copper silicofluoride in P-1, No. 2, on the lattice of CuGeF6
functional: DFT (PBEsol)
net moment: 0.12 μB per atom

stannite-type copper manganese tin sulfide, +0.5% uniaxial strain along [001]
functional: DFT (PBEsol)
net moment: 0.60 μB per atom
experiment: unstrained Cu2MnSnS4 (I-42m): saturation moment per atom 0.5875 μB (in a saturating field, 1.4 K, vibrating-sample magnetometry)